{"formula": "terbium iron garnet (Fe5Tb3O12)", "xc": "LAK", "elastic stiffness constant C33 [GPa]": 265, "elastic stiffness constant C44 [GPa]": 77.5, "elastic stiffness constant C66 [GPa]": 77.5}
{"formula": "211 MAX phase AlTi2C", "xc": "vdW-DF3-opt2", "total magnetic moment per atom [μB/atom]": 0.00}
{"formula": "scheelite-type SrMoO4", "sg": "I41/a", "xc": "HSEsol", "remark": "the highest polar mode's", "zone-center TO phonon frequency [1/cm]": 837}
{"formula": "GdFeO3", "sg": "Pnma", "experiment": "formation enthalpy -1360 kJ/mol (298.15 K, solid-state electrochemical cells and DSC)", "xc": "BEEF-vdW", "enthalpy of formation [eV/atom]": -2.44}
{"formula": "triclinic MoZnO4", "xc": "DFT (r2SCAN)", "optical permittivity ε_opt": 3.55}
{"formula": "TiN", "xc": "SCAN", "total magnetic moment per atom [μB/atom]": 0.00}
{"formula": "defect chalcopyrite HgGa2S4", "sg": "I-4", "experiment": "volume 22.21 Å³/atom (diffraction)", "xc": "HSEsol", "atomic volume [A^3/atom]": 22.1}
{"formula": "monoclinic In3AgK2Se6", "sg": "No. 15", "experiment": "volume 29.69 Å³/atom (293 K, diffraction)", "xc": "DFT (r2SCAN)", "atomic volume [A^3/atom]": 30.6}
{"formula": "monoclinic ZnAs2", "experiment": "volume 23.29 Å³/atom (diffraction)", "xc": "AM05", "atomic volume [A^3/atom]": 23.1}
{"formula": "chalcopyrite InAgS2", "experiment": "volume 24.16 Å³/atom (diffraction)", "xc": "DFT (LDA)", "atomic volume [A^3/atom]": 23.1}
{"formula": "Ba2Cu3O4Cl2", "sg": "I4/mmm", "experiment": "ordered moment 0.61 μB (for Cu, the larger of two copper sites' nearly equal moments, at 5 K, by neutron diffraction, on a powder)", "xc": "DFT (r2SCAN)", "m_spin(Cu) [μB]": 0.63}
{"formula": "C15 Co2Ta", "xc": "PET-OMat (a learned potential that was trained on PBE), at its own relaxed structure and not DFT's", "enthalpy of formation [eV/atom]": -0.23}